DFT results

HSEsol predicts that Hf2Ti9SbO24 [P2] has a calculated electronic band gap of 1.6 eV.
hybrid DFT (HSE06) gives SiS2 [Fdd2] a calculated smallest valence-to-conduction band separation at the same k-point of 4.25 eV.
DFT (r2SCAN) predicts that Mg<sub>2</sub>OSe [Pmmn] has a bulk modulus K of 90 GPa.
DFT (r2SCAN) gives BeGe<sub>20</sub>Si<sub>10</sub>N<sub>40</sub> [Pm] a net magnetization of 0.0 μ_B/atom.
DFT (r2SCAN) gives Zr<sub>4</sub>Ta<sub>9</sub>C<sub>11</sub> [P1] an average volume per atom of 13 Å^3/atom.
DFT (r2SCAN) predicts that ordered NaHf<sub>0.75</sub>Ti<sub>2.25</sub>N<sub>4</sub> [Pm] has a density of 6.11 g/cm3, a formation energy ΔE<sub>cp</sub> relative to the most competing phases of 45 meV per atom, a cohesion energy of 6.05 eV atom⁻¹ and a total density of states (TDOS) at E<sub>F</sub> of 0.24 per eV per atom.
DFT (r2SCAN) predicts that V<sub>3</sub>Pt<sub>4</sub> [Amm2] (remark: the magnetic order is undecided) has a net magnetization of 0.2 μ_B/atom.
DFT (r2SCAN) predicts that SrCdO2 [R-3m] has a formation enthalpy of -1.9 eV atom⁻¹.
DFT (r2SCAN) gives BaWS<sub>4</sub> [P2<sub>1</sub>/c] a r2SCAN electronic dielectric constant of 5.09.
DFT (r2SCAN) predicts that Fe<sub>2</sub>Pt<sub>3</sub>Al [P2<sub>1</sub>/m] has a density of 14.27 g/cm3, a formation energy ΔE<sub>cp</sub> relative to the most competing phases of 1 meV per atom, a cohesion energy of 5.59 eV atom⁻¹ and a total density of states (TDOS) at E<sub>F</sub> of 0.21 per eV per atom.
DFT (r2SCAN) gives the (210) surface of RhSn [P213] a work function φ of 4.5 eV.
DFT (r2SCAN) predicts that Co<sub>2</sub>V<sub>2</sub>O<sub>7</sub> [P-1] has a bulk modulus K of 85 GPa.
DFT (r2SCAN) gives TaNbS<sub>3</sub> [Cm] a formation enthalpy of -1.2 eV atom⁻¹.
DFT (r2SCAN) predicts that K<sub>2</sub>NbMo<sub>7</sub>S<sub>16</sub> [P1] has a density of 3.69 g/cm3 and a cohesion energy of 4.66 eV atom⁻¹.
DFT (r2SCAN) predicts that the (211) surface plane of Co<sub>5</sub>SiB<sub>2</sub> [I4/mcm] has an E<sub>surf</sub> of 2.5 J m⁻².
DFT (r2SCAN) predicts that Ca<sub>2</sub>YAu<sub>3</sub> [Cmmm] has an average volume per atom of 23 Å^3/atom.
r²SCAN+U predicts that LiMnPO4 [Imma] has a maximum atomic magnetic moment μ<sub>max</sub> of 4.22 Bohr magnetons, a magnetization of 0.00 T and an energy advantage of parallel spin alignment over the best alternative arrangement of -40 meV per magnetic atom. In the lab, LiMnPO4 (olivine, Pnma) shows an ordered moment of 5.2 μB (for Mn, neutron diffraction).
DFT (r2SCAN) gives the (311) surface plane of Sr<sub>2</sub>Pd<sub>6</sub>Si [Fm-3m] a work function φ of 3.5 eV.
r²SCAN+rVV10 predicts that the (0001) surface plane of CaIn<sub>2</sub>Se<sub>4</sub> [R-3m] has an ionisation energy of 5.4 eV.
r²SCAN+U gives TlPbY<sub>15</sub>Ni<sub>15</sub>O<sub>56</sub> [C2] a net magnetization of 0.0 μ_B/atom.
DFT (r2SCAN) gives NbNi4Bi [P4/nmm] a formation enthalpy of -0.2 eV atom⁻¹.
DFT (LDA) gives Y<sub>2</sub>PdN [Cmcm] an average volume per atom of 17 Å^3/atom.
DFT (r2SCAN) gives MgNiPdIn [F-43m] a density of 8.12 g/cm3, a formation energy ΔE<sub>cp</sub> relative to the most competing phases of 53 meV per atom, a cohesion energy of 3.63 eV atom⁻¹ and a total density of states (TDOS) at E<sub>F</sub> of 0.47 per eV per atom.
DFT (r2SCAN) gives the (001) surface plane of Pd<sub>3</sub>AsS<sub>5</sub> [P2<sub>1</sub>/c] a r2SCAN molecular adsorption energy of H<sub>2</sub>S of -0.17 eV.
r²SCAN+U predicts that Ti<sub>11</sub>IrO<sub>24</sub> [C2] has a density of 4.41 g/cm3.
DFT (r2SCAN) predicts that AlTiSbO6 [P42nm] has a net magnetization of 0.0 μ_B/atom.
RPBE predicts that the (001) surface plane of Ac<sub>2</sub>Pd<sub>6</sub>Si [P4mm] (remark: on the AcPd side of (001), C next to Ac and Pd, O to Ac) has a DFT-RPBE CO<sub>2</sub> dissociation barrier relative to the adsorbed molecule of 0.92 eV and a RPBE transition-state energy for CO<sub>2</sub> dissociation of -0.42 eV.
hybrid DFT (HSE06) gives MgTe [P4<sub>2</sub>/mnm] a calculated smallest valence-to-conduction band separation at the same k-point of 3.32 eV and a calculated E<sub>g</sub> (with SOC) of 3.08 eV. Experimentally, MgTe (F-43m) has a band gap of 3.5 eV (quoted in the Experimental column of Table 1). Experimentally, MgTe (phase not stated) has a band gap of 3.49 eV.
DFT (r2SCAN) gives Ti5Re3OsPd [P4mm] a bulk modulus K of 225 GPa.
DFT (r2SCAN) predicts that Cu<sub>10</sub>MnPd(PO<sub>4</sub>)<sub>4</sub> [P1] has a formation enthalpy of -1.3 eV atom⁻¹.
DFT (r2SCAN) predicts that ScZrMnAl<sub>3</sub> [R3m] has an average volume per atom of 18 Å^3/atom.
DFT (r2SCAN) predicts that NiAlSi [P3m1] has an average volume per atom of 14 Å^3/atom.